DFT results

CaB2SiS6 in P1 by RPA@r2SCAN → formation energy per atom -1.04 eV per atom
AuAsO2 in P21/m, (001) plane strained biaxially by -1.6% by DFT-PBEsol → cell parameter a 6.020 Å, lattice parameter b 3.012 Å, lattice parameter c 6.701 Å, crystallographic density Dx 8.831 g cm⁻³, mean NN distance 1.913 Å, shortest Au–neighbor distance in the first coordination shell 2.042 Å
MgZnTe2 (magnesium zinc telluride) in P-31m by r2SCAN+SOC (remark: doubtful: the cell and its end members may not have kept one structure) → MgTe–ZnTe mixing energy (P63/mmc endmembers as reference) 21.80 meV/atom
GaGeP in P3m1 by optPBE-vdW → formation energy per atom -0.25 eV per atom
HgPtCl6 (mercury platinum chloride) in C2/m, under uniaxial strain of -1.5% in the [001] direction by HSE06+D3 → average volume per atom 25.5 A^3/atom
intermetallic VAu in P2/m by DFT-PBEsol (remark: doubtful: the cells may differ in a second way, such as a distortion that only some of them made, so their differences needn't come from the stated change) → density of electronic states g(E) within roughly 0.4 eV on either side of the Fermi level 1.088 states/eV per atom, Γ-point frequency of the computational cell's topmost phonon branch 251.5 cm^-1
Cs2ThCl4IBr in Cm by DFT-HSE06 → formation energy per atom -2.18 eV per atom
Ba4AsSe2F in P2/m by DFT-HSE06 → mean bond length between the F site and its 6 nearest neighbours 3.239 Å
W2S3Se in Pm by optPBE-vdW → average volume per atom 19.7 A^3/atom
NiAl2S4 (nickel aluminum sulfide) in C2/m by rVV10 → conduction-band effective mass 1.32 m_e
Ba2SrO3 (barium strontium oxide) in Cmcm by DFT-PBEsol → formation energy per atom -2.63 eV per atom
A15 V3Ga in Pm-3n by DFT (LDA) → density of electronic states g(E) within roughly 0.2 eV on either side of the Fermi level 1.802 states/eV per atom
Ca2PtAuN (calcium platinum gold nitride) in P4/mmm by BLYP → formation energy per atom -0.99 eV per atom
Cd5S3Te2 in I-4m2, under uniaxial strain of -1.5% in the [001] direction by DFT-PBEsol → average volume per atom 28.1 A^3/atom
CsRbAlInO4 in P2/m by SevenNet-0 (machine-learned potential) → Hill shear modulus 31.88 GPa, aggregate Young's modulus Y (VRH) 85.79 GPa, ν (Hill average) 0.345, polycrystalline longitudinal sound velocity 4.865 km/s, transverse sound velocity vt of the polycrystalline aggregate 2.365 km/s, Debye temperature derived from elastic moduli 317.7 K
Ni5GeSn in P4/mmm by PET-OMat-S (machine-learned potential) → lowest zone-centre optic mode frequency (negative when imaginary) 109.5 cm^-1
In2GaPSb2 in P-4m2 by SOGGA11 → formation energy per atom -0.02 eV per atom
CsLiZnO2 (cesium lithium zinc oxide) in I-4m2 by PBEsol+U → average volume per atom 14.6 A^3/atom
Zn2Cd2SSe2Te in Cm by DFT-HSE06 → formation energy per atom -0.75 eV per atom
orthorhombic NiGe in Pnma by rMS-RPBEl → density of electronic states g(E) within roughly 0.2 eV on either side of the Fermi level 0.314 states/eV per atom
Lu2Si2O7 in C2/m, at 8 GPa by DFT-HSE06 → calculated lowest direct bandgap 6.669 eV; vs measured: Lu2Si2O7 (C2/m) at ambient pressure: optical gap 7.15 eV (10 K, exciton peak in synchrotron VUV luminescence excitation)
BaPtSb2 (barium platinum antimonide) in P2/m by DFT-r2SCAN → formation energy per atom -0.91 eV per atom
Rb2BeO2 in I4/mmm, on the lattice of K2BeO2 by DFT-HSE06 → mean NN distance 1.942 Å, mean bond length between the Rb site and its 5 nearest neighbours 2.796 Å
Y6MoO12 in R-3 by DFT-PBEsol → calculated band-gap energy 2.32 eV